Calculated properties

VTaC2 in P4/mmm, no. 123
functional: PET-OMat-S (machine-learned potential)
average volume per atom: 10.3 Å³/atom

HfTiS4 in I41/amd
functional: GGA-PBEsol
heat of formation: -1.22 eV per atom

CoAl in R-3m, no. 166, ↑↓↑↓ spin stacking of (10-11) planes
functional: GGA-PBEsol
net spin moment: 0.00 Bohr magnetons per atom

Ta3NbV4O20 in Pm, no. 6
functional: PBE+U
average volume per atom: 17.1 Å³/atom

rock-salt LiCl in Fm-3m, no. 225
functional: GW (G0W0 from PBE)
calculated bandgap energy: 9.06 eV
observed: optical gap = 8.6 eV (lowest absorption peak)

NaVF5 in Pnma
functional: PBE+U
average volume per atom: 15.0 Å³/atom

Li2CdSnS4 in Pmn21, +3.6% biaxial strain in the (001) plane
functional: GGA-PBEsol
maximum first-shell Li–neighbour separation r_max: 2.526 angstrom
strain perpendicular to the (001) plane: -2.704 %

marcasite-type FeP2
functional: SevenNet-0 (machine-learned potential)
average volume per atom: 12.7 Å³/atom

rock-salt LaAs in Fm-3m, -3.6% biaxial strain in the (001) plane, other dimensions held
functional: CHGNet 0.3.0 (machine-learned potential)
wavenumber of the lowest-lying optical phonon at the Brillouin zone centre (negative if imaginary): 74.45 cm^-1

GeBiSbTe4, sheet, +0.5% in-plane biaxial strain
functional: GLLB-SC
calculated bandgap energy: 0.63 eV

Hf4Se4TeS3, sheet
functional: GGA-PBE
heat of formation: -1.42 eV per atom

PbTiO3, sheet
functional: r²SCAN+rVV10
remark: doubtful
average electron effective mass: 2.18 m_e